Computed values

Mg3ZnS4 (space group I-42m) by DD-r2SCANH with spin-orbit coupling → theoretical band gap 5.25 eV
RbBeP (space group P4/nmm) by HSE06 → theoretical band gap 1.81 eV
V3WO8 (space group Cmmm) by r2SCAN → theoretical band gap 0.00 eV
Cu4 K1 La1 O8 (space group #119) by HSE06 → theoretical band gap 2.51 eV
chalcopyrite LiAlTe2 by DD-RSH-CAM with spin-orbit coupling → theoretical band gap 3.31 eV
orthorhombic KCN (space group #59) by r2SCAN+rVV10 → theoretical band gap 5.56 eV
Cu1 O2 Pt1 (space group #53) by HSE06 → theoretical band gap 2.48 eV
Rb2Ca3Si4Te4O24 (space group R-3) by r2SCAN+rVV10 → theoretical band gap 0.00 eV
Ag7 Bi8 Cs1 F32 (space group #123), spin polarization neglected by r2SCAN0 → theoretical band gap 5.07 eV
Co4 Fe3 Zn1 (space group #123) by r2SCAN → theoretical band gap 0.00 eV
Al3 B6 K1 O18 Sr4 (space group #148) by DD-r2SCANH with spin-orbit coupling → theoretical band gap 6.96 eV
As1 Dy15 O24 (space group #1) by HSE06 (remark: 4f levels left out) → theoretical band gap 4.59 eV
O6 Sb1 Sr1 Ta1 (space group #149) by HSE06 → theoretical band gap 4.79 eV
Al4 Ba1 Si2 Zn1 (space group #123) by r2SCAN → theoretical band gap 0.00 eV
Ga1 S1 (space group #160) by HSE06 → theoretical band gap 2.59 eV [experimental value: Ga1 S1 (3-layer polytype, R3m): band gap = 2.53 eV (nanostructure, optical)]
Bi1 S2 (space group #12) by HSE06 → theoretical band gap 1.69 eV [experimental value: band gap = 1.1 eV (monoclinic high-pressure phase, powder, UV-Vis-NIR spectroscopy)]